First-principles data

Formula; Space group; Case; Theory; Result; observed
YCuI4; P4/nbm; (212) surface; r2SCAN+D4; surface formation energy 0.13 J m⁻²; -
NiV3O6; Ia-3, No. 206; -; r2SCAN; "density ρ 5.10 g/cm^3; energy relative to competing phases 41 meV per atom; atomisation energy per atom 5.92 eV/atom; DOS at E_F 0.52 per eV per atom"; -
Na2MgSiO4; Pc; -; HSE06; net magnetic moment μ 0.00 μ_B/atom; -
Ru2TiAl; P4/mmm, No. 123; -; r2SCAN; B_0 226 GPa; -
Mg4TeSe3; R-3m; -; r2SCAN+rVV10; "density ρ 4.42 g/cm^3; atomisation energy per atom 3.56 eV/atom"; -
Ag2CoGeO4; Pc, No. 7; -; r2SCAN+U; volume 13.8 Å^3/atom; -
PX-phase PbTiO3; -; -; r2SCAN; "G 42 GPa; modulus of elasticity in tension 104 GPa"; PbTiO3 (P4mm): Young's modulus = 81 GPa (298 K)
ZnAl2GeN4; Pmn21, No. 31; -; HSE06; calculated band gap E_g 4.40 eV; -
LaThSe2; R-3m; -; r2SCAN; enthalpy of formation -1.98 eV/atom; -
LiHg2AlO4; P2/c, No. 13; -; r2SCAN; "density ρ 7.32 g/cm^3; energy relative to competing phases 100 meV per atom; atomisation energy per atom 3.76 eV/atom"; -
Fe8Ga; R-3; (01-12) surface; r2SCAN; electron work function 4.14 eV; -
ZrFe3; R-3m, No. 166; -; r2SCAN; "density ρ 7.56 g/cm^3; energy relative to competing phases 21 meV per atom; atomisation energy per atom 5.05 eV/atom; DOS at E_F 0.40 per eV per atom"; -
CuCdAlTe3; Cm; (010) surface; r2SCAN+rVV10; surface formation energy 0.45 J m⁻²; -
SrNi2In3; P6/mmm, No. 191; -; r2SCAN; volume 20.6 Å^3/atom; -
LiAl2O2N; Cmc21, No. 36; -; r2SCAN+rVV10; "self-trapping energy E_ST of a hole 0.05 eV; hole polaron level depth (ε_pol − E_VBM) 0.72 eV"; -
V2SiO4; Imma, No. 74; -; r2SCAN; enthalpy of formation -2.62 eV/atom; -
W2RuN; P63/mmc, No. 194; O in dilute solid solution; r2SCAN; "N-site substitutional solution enthalpy of O -1.90 eV; E_sol(O_N) at the solubility limit 1.26 eV; volume change per O atom substituting for N 0.5 Å^3"; -
Bi2Mg8O11; C2; -; r2SCAN+U; enthalpy of formation -2.62 eV/atom; -
NbCoSi; Pnma, No. 62; -; r2SCAN; enthalpy of formation -0.69 eV/atom; -
CaSe; P63/mmc, No. 194; -; r2SCAN; volume 26.3 Å^3/atom; -
Sc2S3; Fddd, No. 70; -; HSE06; calculated minimum direct band gap 2.02 eV; band gap = 2.8 eV
KLaCo3Ge3; P4/nmm, No. 129; -; r2SCAN+rVV10; "maximum magnetic moment on an individual atom 1.44 Bohr magnetons; magnetic polarization J 0.00 T; absolute value of the spin polarization at E_F 0.00 %"; -
Cu16B15PSe16S16; P1; -; r2SCANh; enthalpy of formation -0.31 eV/atom; -
GdMgSn; I4/mmm; (001) surface; r2SCAN; surface formation energy 0.77 J m⁻²; -
HgF2·H2O; Pnma, No. 62; -; r2SCAN+rVV10; B_0 37 GPa; -
CaAl2O4; P21/m, No. 11; -; r2SCAN; volume 10.3 Å^3/atom; CaAl2O4 (P21/c): volume = 12.73 Å³/atom (diffraction)
Li2GaBS4; I-4, No. 82; -; a calculation of effective masses (r2SCAN on HSE06's structure, without spin-orbit coupling); VB1–VB2 splitting at the VBM 0.31 eV; -
Ca5Sn2As6; Pbam, No. 55; temperature: 300; r2SCAN; κ_ph ∥ c (300 K, BTE, r2SCAN) 2.04 W m-1 K-1; -
Sr4Th3Sn2As8; P-3m1, No. 164; -; HSEsol; "density ρ 6.53 g/cm^3; energy relative to competing phases 12 meV per atom"; -
CsCuHfSe3; Cmcm, No. 63; -; HSE06; "calculated minimum direct band gap 1.17 eV; calculated band gap including spin-orbit coupling 1.12 eV"; band gap = 1.2 eV (powder, diffuse reflectance)
Sr3(BO3)As; P63/mmc, No. 194; -; r2SCAN; enthalpy of formation -2.60 eV/atom; -
K2TiAs2; Ibam, No. 72; -; HSE06; calculated band gap E_g 0.93 eV; -